Simulation summary

Compound; Theory; Mean atomic volume [Å³/atom]; measured
δ-TiH₂; DFT-r2SCAN; 7.1; volume = 7.25 Å³/atom (diffraction)